compound  space group  case  theory  remark  result  observed
monoclinic Hf2CoNiSi2Ge2  Pm  -  HSE06  -  theoretical bandgap 0.00 eV  -
orthorhombic Ga2SeS  Pmn21  -  LDA  -  theoretical minimum direct energy gap 1.148 eV  -
monoclinic Ca5ZnO6  C2/m  indium substitutional on calcium (In_{Ca}) (site 3 of 3), 1-in-20 replacement  WC  doubtful: it includes the strain energy of another functional's geometry  substitutional energy 4.85 eV  -
tetragonal SrIn6Ga2  P4/mmm  lead substitutional on gallium (Pb_{Ga}), 1-in-8 replacement  r²SCAN  -  lattice parameter along the a axis 4.546 Å; cell parameter along the c axis 11.42 Å; mean dopant–nearest-neighbour distance 2.757 Å; ΔV_atom/V_atom 2.547 %  -
tetragonal Be2Zn3SSe4  I-4m2  neutral antisite zinc on the sulfur sublattice (Zn_{S}), periodic cell with 50 atoms  HSE06  -  average outward relaxation of the first-neighbor shell around the defect 0.235 Å; maximum host-atom displacement 0.274 Å  -
trigonal AgZnGa  P3m1  aluminum substitutional on gallium (Al_{Ga}), 1-in-9 replacement  r²SCAN+SOC  -  substitutional energy -0.09 eV  -
monoclinic MgO8Cl2  P21/c  sulfur substitutional on chlorine (S_{Cl}), 1-in-8 replacement  PBEsol  -  total spin moment per cell 1 μB; max. atomic spin moment m_s 0.386 μB  -
triclinic Y4SeS4  P-1  -  LDA  -  theoretical bandgap 0.00 eV  -
Cu2CrSe4  I-42m  -  rVV10  -  volume 22.6 Å^3/atom  -
TiMo2Se6  P3m1  Sb substituting for Se (site 6 of 6), 1 in 24  optB88-vdW  -  density of electronic states g(E) within roughly 0.4 eV on either side of the Fermi level 0.351 states/eV per atom  -
Ba2SrSb2  P-3m1  (11-20) surface, 8.6 Å film  HSE06  -  electron affinity χ 2.40 eV  -
wurtzite InAs  -  aluminum substitutional on indium (Al_{In}), 1-in-18 replacement  HSE06  -  theoretical largest gap near E_F 0.531 eV; theoretical highest occupied to lowest unoccupied eigenvalue gap 0.531 eV  InAs (wurtzite, P63mc): band gap = 0.44 eV (nanostructure, 300 K, polarized photocurrent spectroscopy)